[PBE] Ti, film with its surfaces parallel to the (101̄0) planes, thickness ~14 Å, Nb replacing the outermost Ti atoms: net magnetic moment = 0.05 μB per atom
[PW91] (010)-oriented rhombohedral PtZnGa₂Al₂ surface (R3m), 4.2 Å thick: density of states within about 0.2 eV of the Fermi level = 0.441 states/eV per atom
[PBE] Li2BiAsO6 (R3): shear modulus (Hill average) = 26.17 GPa, Young's modulus (Hill average) = 68.74 GPa, highest zone-centre vibration of the computed cell = 614.4 cm⁻¹, Poisson's ratio (Hill average) = 0.313
[PBEsol] orthorhombic Cs₂NaTaS₄ (Fddd): formation energy = -1.24 eV per atom
[PBEsol] Cu3Au-type Ag₃Au: bulk modulus = 133 GPa
[PBE] cubic Au₄In₇Sn (P4̄3m), Pb on the In site (Pb_In) (site 1 of 3), 1 in every 14 substituted: lattice constant a = 6.737 Å, mean distance from the doped site to its 4 nearest neighbours = 2.980 Å, change in volume per atom = 1.347 %
[HSE06@PBE] HfSn2S6 (R-3), sheet, 2 layers: electron affinity = 5.52 eV
[PBE] tetragonal LaPd₂Ge₂ (I4/mmm): calculated band gap = 0.00 eV [experiment: band gap 0 eV (a metal, no gap)]
[PBEsol] (001)-oriented diamond-cubic Ge surface, H-terminated 18.7 Å slab: surface energy relative to the bulk and H2 molecules = 0.611 J/m²
[LAK] (110)-oriented tetragonal Pb₃S₂Se surface (I4/mmm), 11.9 Å thick: ionization potential = 4.46 eV
[r²SCAN] hexagonal WSSe (P6̄m2), neutral vacancy on the W sublattice (V_W) (next to 6 Se), supercell size: 24 atoms, reference: pure elements (remark: doubtful: it includes the strain energy of another functional's geometry): formation energy = 4.89 eV
[PBE] (112̄0)-oriented hexagonal SrPtAs surface (P6₃/mmc), 8.6 Å thick: work function = 3.64 eV
[PBE+D3(BJ)] 4H-GaSe, free-standing 2D crystal, number of layers: 1: cleavage energy = 0.30 J/m²
[PBE0@PBE] tetragonal Rb₂CaZnF₆ (P4/mmm): calculated widest gap near the Fermi level = 8.062 eV, calculated gap between filled and empty levels = 8.062 eV
[PBE] (100)-oriented orthorhombic AgCoGaO₃ surface (Pmn2₁), 8.0 Å thick: work function = 4.91 eV
[PBE] (101̄0)-oriented wurtzite CdS surface, 14.3 Å thick: ionization potential = 5.90 eV [experiment: CdS (P63mc): ionisation energy 7.21 eV]